hexagonal CaCo3Rh3As4 in P-6m2, hexagonal was studied in r2SCAN, where its largest local spin moment inside an integration sphere equals 1.32 Bohr magnetons.
Within r²SCAN+U, pyroxene CaCoGe2O6 is found to have a largest local spin moment inside an integration sphere of 2.62 Bohr magnetons. As measured, it has an ordered moment of 3.28 μB (for Co, 1.4 K, neutron powder diffraction).